Computed values

| Formula | Symmetry | Case | Theory | Result | experiment |
|---|---|---|---|---|---|
| In2Si2O7 | C2/m | +2.4% uniaxial strain along [100] | GGA-PBEsol | lattice parameter along the a axis 6.793 angstrom; cell parameter along the b axis 8.607 angstrom; length of lattice vector c 4.694 angstrom; ρ 4.940 g cm⁻³; nearest-neighbor distance averaged over all atoms 1.726 angstrom; smallest first-neighbour distance of silicon 1.627 angstrom | In2Si2O7 (C2/m): a = 6.626, b = 8.604, c = 4.707 Å (single crystal, 300 K, single-crystal X-ray diffraction, on the paper's own axes); unstrained In2Si2O7 (C2/m): density 5112 kg/m³ |
| Al2CuCo2Ni | No. 115 | - | GGA-PBEsol | mean atomic volume 14 Å3/atom | - |
| C14 Cr2Ti | No. 194 | - | GGA-PBE | ρ 6.256 g cm⁻³; nearest-neighbor distance averaged over all atoms 2.531 angstrom; lattice parameter along the a axis 4.880 angstrom; length of lattice vector c 7.818 angstrom; average first-shell bond length around the Cr site 2.605 angstrom | a = 4.932, c = 8.005 Å (diffraction) |
| Sn2PbBaO6 | No. 123 | - | GGA-PBEsol | Hill-averaged shear modulus GH 89.86 GPa; modulus of elasticity (Hill average) 226.2 GPa; C11 282.2 GPa; C12 94.74 GPa; C13 90.80 GPa | - |